Simulation summary

1. TbMnB3 (terbium manganese boride) (space group Cmcm): PBE lattice parameter a 3.367 Å, unit-cell parameter b 21.40 Å, c-axis length 3.102 Å
2. 4H-silicon carbide, P63mc before relaxation: PBE lattice parameter a 3.099 Å, c-axis length 10.14 Å, ρ_calc 3.157 g cm⁻³, avg. NN distance rNN 1.897 Å, shortest distance between silicon and a neighbouring atom 1.896 Å; vs experiment: a = 3.073, c = 10.115 Å (4H), density = 3.2 g/cm³ (4H)
3. Y2ScInN4 (yttrium scandium indium nitride) (space group R3m), -2.4% (11-20) biaxial strain: PBEsol lattice parameter a 3.305 Å, c-axis length 31.46 Å, ρ_calc 6.463 g cm⁻³, avg. NN distance rNN 2.280 Å, d_min(N–first shell) 2.217 Å, distance from N to its farthest first-shell neighbor 2.402 Å
4. In2O3 (indium(III) oxide) (space group C2/m), +1% [001] uniaxial strain: PBEsol lattice parameter a 12.06 Å, unit-cell parameter b 3.304 Å, c-axis length 6.933 Å, ρ_calc 6.952 g cm⁻³, avg. NN distance rNN 2.094 Å, d_min(In–first shell) 2.059 Å; vs experiment: unstrained In2O3 (phase not stated): density = 7.179 g/cm³ (cubic)
5. Ge7C (space group P3m1): r2SCAN lattice parameter a 3.826 Å, c-axis length 12.69 Å, ρ_calc 5.371 g cm⁻³, avg. NN distance rNN 2.282 Å, d_min(C–first shell) 2.014 Å, distance from C to its farthest first-shell neighbor 2.283 Å
6. CrCoAs (chromium cobalt arsenide) (space group P4/nmm), +3% (001) biaxial strain: LDA lattice parameter a 3.619 Å, c-axis length 5.731 Å, ρ_calc 8.225 g cm⁻³, avg. NN distance rNN 2.344 Å, d_min(As–first shell) 2.340 Å, distance from As to its farthest first-shell neighbor 2.591 Å
7. Mn2Ti2O7 (manganese titanium oxide) (space group C2/m): PBE+U lattice parameter a 6.550 Å, unit-cell parameter b 8.518 Å, c-axis length 5.276 Å, interaxial angle β in the conventional cell 105.1 deg
8. siderite (FeCO3) (space group R-3c), -1.6% biaxial strain in the (0001) plane: PBEsol lattice parameter a 4.600 Å, c-axis length 15.19 Å, ρ_calc 4.147 g cm⁻³, avg. NN distance rNN 1.452 Å, d_min(Fe–first shell) 2.093 Å, distance from Fe to its farthest first-shell neighbor 2.093 Å; vs experiment: unstrained FeCO3 (calcite type, R-3c): density = 3.96 g/cm³; unstrained FeCO3 (siderite, R-3c): a = 4.689, c = 15.373 Å
9. Ca2Fe2PbO7 (calcium iron lead oxide) (space group Cmc21): PBE+U lattice parameter a 19.66 Å, unit-cell parameter b 5.422 Å, c-axis length 5.618 Å
10. Ta3W2C5 (tantalum tungsten carbide) (space group R-3m), under 4 GPa: r2SCAN lattice parameter a 3.119 Å, c-axis length 38.23 Å, ρ_calc 15.01 g cm⁻³, avg. NN distance rNN 2.195 Å, d_min(Ta–first shell) 2.212 Å, distance from Ta to its farthest first-shell neighbor 2.223 Å
11. LaPdRuSn2 intermetallic (space group I-4m2), +1.6% [001] uniaxial strain: PBE lattice parameter a 4.430 Å, c-axis length 11.66 Å, ρ_calc 8.475 g cm⁻³, avg. NN distance rNN 2.805 Å, d_min(La–first shell) 3.463 Å, distance from La to its farthest first-shell neighbor 3.660 Å
12. chalcopyrite copper indium diselenide (space group I-42d), under 1 GPa: PBEsol lattice parameter a 5.738 Å, c-axis length 11.55 Å, ρ_calc 5.873 g cm⁻³, avg. NN distance rNN 2.439 Å, d_min(Cu–first shell) 2.383 Å, distance from Cu to its farthest first-shell neighbor 2.383 Å; vs experiment: CuInSe2 (I-42d) at ambient pressure: density = 5.75 g/cm³; CuInSe2 (chalcopyrite, I-42d) at ambient pressure: a = 5.789, c = 11.612 Å (298 K)
13. Al3B5N8 (space group Pmm2): rev-vdW-DF2 lattice parameter a 2.706 Å, unit-cell parameter b 6.296 Å, c-axis length 9.707 Å, ρ_calc 2.481 g cm⁻³, avg. NN distance rNN 1.527 Å, d_min(N–first shell) 1.388 Å
14. AgTe (silver telluride) (space group Pnma): PBE lattice parameter a 20.10 Å, unit-cell parameter b 8.996 Å, c-axis length 4.839 Å, ρ_calc 7.149 g cm⁻³, avg. NN distance rNN 2.813 Å, d_min(Te–first shell) 2.800 Å; vs experiment: a = 20.1, b = 8.882, c = 4.614 Å (diffraction, on the paper's own axes), density = 7.51 g/cm³ (empressite, 298 K, specific gravity)
15. HfZrMo2N4 (hafnium zirconium molybdenum nitride) (space group Pmm2), -1% (001) biaxial strain: r2SCAN lattice parameter a 2.967 Å, unit-cell parameter b 5.510 Å, c-axis length 5.239 Å, ρ_calc 10.04 g cm⁻³, avg. NN distance rNN 2.199 Å, d_min(N–first shell) 2.192 Å
16. RuCuAl4 intermetallic (space group Cmmm), +1% (100) biaxial strain: LDA lattice parameter a 4.362 Å, unit-cell parameter b 8.401 Å, c-axis length 4.508 Å, ρ_calc 5.479 g cm⁻³, avg. NN distance rNN 2.550 Å, d_min(Cu–first shell) 2.533 Å
17. ZrO2 (zirconium dioxide) (space group P42/nmc): PBEsol lattice parameter a 3.585 Å, c-axis length 5.178 Å, ρ_calc 6.149 g cm⁻³, avg. NN distance rNN 2.074 Å, d_min(Zr–first shell) 2.074 Å, distance from Zr to its farthest first-shell neighbor 2.074 Å; vs experiment: a = 5.11 Å (tetragonal, face-centred fluorite-type cell), density = 6.1 g/cm³ (tetragonal, theoretical density)
18. Heusler Pd2MnSb: PBE lattice parameter a 6.475 Å, ρ_calc 9.530 g cm⁻³, avg. NN distance rNN 2.804 Å; vs experiment: a = 6.419 Å (L21, 298 K)
19. Zr2Sr2OSe5 (space group Amm2), under 1.5 GPa: PBE lattice parameter a 6.207 Å, unit-cell parameter b 7.129 Å, c-axis length 11.74 Å, ρ_calc 4.914 g cm⁻³, avg. NN distance rNN 2.598 Å, d_min(Sr–first shell) 3.177 Å
20. Hf2ZrNbO8 (space group Pmm2), +2% uniaxial strain along [100]: PBEsol lattice parameter a 3.627 Å, unit-cell parameter b 3.517 Å, c-axis length 10.18 Å, ρ_calc 8.560 g cm⁻³, avg. NN distance rNN 2.057 Å, d_min(Zr–first shell) 2.063 Å
21. TaWS4 (tantalum tungsten sulfide) (space group P-6m2), +3% (0001) biaxial strain: r2SCAN+D3(BJ) lattice parameter a 3.343 Å, c-axis length 12.19 Å, ρ_calc 6.942 g cm⁻³, avg. NN distance rNN 2.459 Å, d_min(S–first shell) 2.446 Å, distance from S to its farthest first-shell neighbor 2.472 Å
22. TiS2 (titanium disulfide) (space group P63/mmc): rVV10 lattice parameter a 3.374 Å, c-axis length 11.96 Å, ρ_calc 3.153 g cm⁻³, avg. NN distance rNN 2.463 Å, d_min(Ti–first shell) 2.463 Å, distance from Ti to its farthest first-shell neighbor 2.463 Å; vs experiment: TiS2 (P-3m1): density = 3.28 g/cm³
23. WSSe (space group Pm), -3.6% (001) biaxial strain: PBE+D3(BJ) lattice parameter a 5.364 Å, unit-cell parameter b 3.100 Å, c-axis length 12.69 Å, ρ_calc 9.286 g cm⁻³, avg. NN distance rNN 2.430 Å, d_min(S–first shell) 2.383 Å
24. ordered CdS0.6Se0.4 (space group R3m), +1.5% [0001] uniaxial strain: PBEsol lattice parameter a 4.176 Å, c-axis length 52.20 Å, ρ_calc 5.158 g cm⁻³, avg. NN distance rNN 2.562 Å, d_min(S–first shell) 2.533 Å, distance from S to its farthest first-shell neighbor 2.549 Å